Calculated properties

Q: What does DFT (PBE) give for AlInN2 (Pmn21)?
A: The calculated VBM–CBM gap is 1.11 eV.
When Al0.5In0.5N (alloy, wurtzite, P63mc) is measured, the optical gap is 2.56 eV (film, sputtered on sapphire, degenerate n-type 10^20-10^21 cm-3, Burstein-Moss shifted).

Task: estimate the RPBE result for lonsdaleite (C) (P63/mmc) ((10-10) in-plane biaxial strain of -3%).
Answer: calculated VBM–CBM gap 3.10 eV
Experiment gives unstrained C (phase not stated) a band gap of 5.47 eV (indirect).

Task: estimate the HSE06@PBE result for ZrCdO3 (R3c) ((10-10) in-plane biaxial strain of +0.5%).
Answer: calculated VBM–CBM gap 4.13 eV

Q: What does DFT (PBE) give for AlIn4P5 (R3m) ((10-10) in-plane biaxial strain of -1.2%)?
A: The calculated VBM–CBM gap is 0.82 eV.
As measured, Al0.2In0.8P (P63mc) has a band gap of 1.8 eV (nanostructure, 300 K, broad cathodoluminescence peak assigned to the shell).

Task: estimate the PBE+SOC result for Al5CuW2 (P4/mmm) ((110) in-plane biaxial strain of +1.6%).
Answer: calculated VBM–CBM gap 0.00 eV

Task: estimate the HSE06@PBE result for AgSbO2 (C2/m).
Answer: calculated VBM–CBM gap 2.70 eV

Q: What does PBE+D3(BJ) give for MgCd2O3 (Cmc21) (on the lattice of MgZn2O3)?
A: The calculated VBM–CBM gap is 0.42 eV.

Task: estimate the DFT (PBEsol) result for CuSr2O2I2 (I4/mmm).
Answer: calculated VBM–CBM gap 0.00 eV